First-principles data

Within HSEsol, TaSc2BC in C2, #5 is found to have a calculated band gap Eg of 0.00 eV.
Within optB88-vdW, the (110) surface of TaRhCuGa in F-43m (8.6 Å film) is found to have a calculated band gap Eg of 0.00 eV.
Within HSE06 hybrid DFT, a (11-20)-oriented surface of SnNi2Zr in P63/mmc, #194 (10.6 Å film) is found to have a calculated band gap Eg of 0.00 eV. In experiments on bulk SnNi2Zr (Heusler, Fm-3m), the band gap is 0 eV (a metal, no gap).
A (11-20)-cut slab of ZnAg2La (about 11 Å thick (on the ordered crystal's own axes), with Li for the outermost Ag) was studied in HSE06 hybrid DFT, where its calculated band gap Eg equals 0.00 eV.
A 2D slab of ordered W0.5Mo0.5S2 in Cm, #8 (2 layers) was studied in GLLB-SC, where its calculated band gap Eg equals 1.75 eV. As measured, W0.5Mo0.5S2 (alloy, P63/mmc) has a band gap of 2.2 eV (1 layer, 300 K, scanning tunnelling spectroscopy).
Within WC, a (010)-oriented surface of Al3Ni7 in C2/m, #12 (5.4 Å film) is found to have a calculated band gap Eg of 0.00 eV.
Al2AsN in Cm, #8 was studied in SG4, where its calculated band gap Eg equals 1.24 eV.
Within HSE06 hybrid DFT, TaZr2C2N in P3m1, #156 is found to have a calculated band gap Eg of 0.00 eV.
A (110)-oriented surface of ZnMg2O3 in Cmc21, #36 (9.8 Å film) was studied in HSE06 hybrid DFT, where its calculated band gap Eg equals 4.17 eV.
Within HSE06 hybrid DFT, Sr3SeTe2 in Immm, #71 is found to have a calculated band gap Eg of 2.53 eV.
HfTiNi2GaBi in Fdd2 was studied in AK13 (remark: doubtful), where its calculated band gap Eg equals 0.53 eV.
Within HSE06@PBE, BiSbSTe2 in Cm, #8 is found to have a calculated band gap Eg of 0.87 eV.
A (100)-oriented surface of Pd5Pt2Fe2 in C2/m, #12 (8.2 Å film) was studied in HSE06 hybrid DFT, where its calculated band gap Eg equals 0.00 eV.
Within DFT-LDA, the (110) surface of PdAuSn in I4mm (10.0 Å film) is found to have a calculated band gap Eg of 0.00 eV.
Within HISS+SOC, Sc5YS6 in C2/m, #12 is found to have a calculated band gap Eg of 0.00 eV.
Within HISS+SOC, W2Re3Ta2 in Cm, #8 is found to have a calculated band gap Eg of 0.00 eV.